DFT results

Task: estimate the DFT-LDA result for hafnium-site yttrium in C15 HfV2 (1 of 8 replaced).
Answer: electronic DOS in a window of about ±0.4 eV centered on the Fermi energy 1.683 states/eV per atom

Experiment gives CoF2 (P42/mnm) an ordered moment of 2.57 μB (for Co, at a low temperature).
Q: What does DFT (PBE) give for rutile CoF2?
A: The maximum spin magnetic moment on a single atom is 2.679 Bohr magnetons.

Task: estimate the DFT (PBE) result for a neutral S vacancy (site 2 of 4) in W3MoS8 (Imm2) (24-atom cell, from the pure elements) (remark: doubtful: it includes the strain energy of another functional's geometry).
Answer: E_f 2.94 eV

Task: estimate the HSE06@PBE result for a 2D slab of SbBr3 (C2/m) (layer number N = 1).
Answer: ionization energy 7.14 eV

Q: What does DFT-LDA give for the (11-20) surface of InGaAlAs3 (P3m1) (10.3 Å film)?
A: The conduction band minimum below the vacuum level is 4.48 eV.

Q: What does DFT (PBEsol) give for a neutral lithium interstitial in B3 BeSe (periodic cell with 54 atoms)?
A: The largest atomic shift in the host crystal is 0.121 angstrom.

Q: What does DFT (PBE) give for PbSn4SeTe4 (I4/mmm)?
A: The bulk elastic modulus is 45 GPa.

Task: estimate the optB86b-vdW result for thortveitite-type In2Ge2O7(110) surface (C2/m) (16.0 Å slab).
Answer: conduction band minimum below the vacuum level 6.13 eV

Task: estimate the r2SCAN+rVV10 result for AuTlSe2(100) surface (I-4m2) (3.7 Å slab) (remark: doubtful: it includes the strain energy of another functional's geometry).
Answer: γ_surf 0.35 J/m²

Task: estimate the HSE06@PBE result for Bi3SbSe2Te4 (Pm).
Answer: theoretical VBM–CBM gap 0.33 eV

Task: estimate the DFT (r2SCAN) result for FeCoPd2(110) surface (Pmmm) (8.8 Å slab).
Answer: net spin moment 1.49 μ_B/atom

Task: estimate the DFT (PBE) result for a neutral vanadium-on-aluminum antisite in AlVSe4 (I-4) (30-atom supercell at +1.2% (001) epitaxial strain).
Answer: theoretical max. energy gap near EF 0.227 eV and theoretical energy separation between the highest filled and lowest empty states 0.000 eV

Task: estimate the r2SCAN+rVV10 result for a neutral tellurium vacancy (site 2 of 4) in WMo3Te8 (Imm2) (24-atom cell, chemical potentials of the pure elements) (remark: doubtful: it includes the strain energy of another functional's geometry).
Answer: E_f 3.31 eV

Q: What does DFT (PBEsol) give for Na2TaNbO6 (Fm-3m)?
A: The average volume per atom is 12.3 Å³ per atom.

Task: estimate the MACE-MPA-0 (machine-learned potential) result for a neutral ruthenium-on-nickel antisite in RuNiAl3 (I4mm) (25-atom cell, chemical potentials of the pure elements).
Answer: E_f -0.27 eV

Q: What does DFT (PBE) give for Be3Zn3S4Se2(010) surface (Cm) (11.2 Å slab)?
A: The conduction band minimum below the vacuum level is 3.26 eV.

Task: estimate the DFT (r2SCAN) result for Ag4Al (R-3m).
Answer: cell length a 2.910 angstrom, cell length c 34.60 angstrom, mass density 8.999 g/cm^3, average nearest-neighbor distance ⟨dNN⟩ 2.822 angstrom and smallest interatomic separation 2.763 angstrom

Task: estimate the DFT-LDA result for the (010) surface of Mg4Se3Te (Cm) (10.7 Å film).
Answer: ionization energy 6.07 eV

Q: What does DFT (PBE) give for LaYNb2O8 (P2)?
A: The average volume per atom is 13.2 Å³ per atom.

Q: What does DFT (PBEsol) give for a (11-20)-oriented film of MgZnSe2 (≈8-Å-thick layer, film plane {110} in the underlying cubic frame)?
A: The conduction band minimum below the vacuum level is 3.72 eV.

Task: estimate the rev-vdW-DF2 result for a neutral tellurium-on-tungsten antisite in WMoSe2Te2 (P3m1) (periodic cell with 24 atoms).
Answer: average outward breathing displacement of the defect's nearest neighbours 0.249 angstrom and largest atomic shift in the host crystal 0.556 angstrom

Q: What does PET-OMat-S (machine-learned potential) give for Ge-I(111) surface (H-terminated 9.8 Å slab)?
A: The surface energy referenced to the bulk and molecular H2 is 0.223 J/m².

Experimentally, bulk AgInTe2 (I-42d) has a smallest direct gap of 1.12 eV (300 K, absorption).
Task: estimate the WC result for chalcopyrite AgInTe2(110) surface (9.1 Å slab).
Answer: theoretical direct gap Eg,dir 1.056 eV

Task: estimate the DFT (PBEsol) result for GeHfSn2Si2N8 (Pm).
Answer: energy relative to the composition-weighted average of GeSn3Si2N8 and GeHf3Si2N8 in their Pm forms -6.689 meV/atom

Q: What does DFT (PBEsol) give for B2 NiMn(110) surface (Pm-3m) (8.1 Å slab)?
A: The average nearest-neighbor distance ⟨dNN⟩ is 2.436 angstrom, the film thickness (nucleus to nucleus) is 6.222 angstrom and the smallest interatomic separation is 2.378 angstrom.

Q: What does MACE-MPA-0+D3(BJ) (machine-learned potential) give for a neutral copper vacancy in CuAgAl2Se4 (I-4) (32-atom cell, chemical potentials of the pure elements)?
A: The E_f is -0.07 eV.

Q: What does DFT (PBE) give for Ag2Ni3Sn2(001) surface (C2/m) (15.2 Å slab)?
A: The average nearest-neighbor distance ⟨dNN⟩ is 2.565 angstrom, the film thickness (nucleus to nucleus) is 13.39 angstrom and the smallest interatomic separation is 2.460 angstrom.

Q: What does MACE-MPA-0 (machine-learned potential) give for nitrogen-site oxygen (next to 4 Hf and 2 Ti) in Hf2ZrTiN4 (Pmmm) (1 of 16 replaced)?
A: The substitution energy is -1.42 eV.

Q: What does DFT (PBEsol) give for Co4Pt2Ni (C2/m)?
A: The ΔHf is 0.01 eV atom⁻¹.

Task: estimate the DFT (PBEsol) result for antimony-site germanium in Bi3Sb (R3m) (14.3% Ge-doped, under +1.5% (0001) epitaxial strain).
Answer: cell length a 4.546 angstrom, cell length c 22.56 angstrom, average distance from the dopant site to its 6 nearest neighbors 3.077 angstrom and relative change in volume per atom -0.231 %

Task: estimate the DFT (PBE) result for a neutral nitrogen vacancy in Ge3N4 (I-43d) (periodic cell with 28 atoms).
Answer: theoretical energy separation between the highest filled and lowest empty states 0.000 eV

Task: estimate the optB88-vdW result for ZrTiSi4(010) surface (Amm2) (3.6 Å slab).
Answer: electronic DOS in a window of about ±0.2 eV centered on the Fermi energy 0.879 states/eV per atom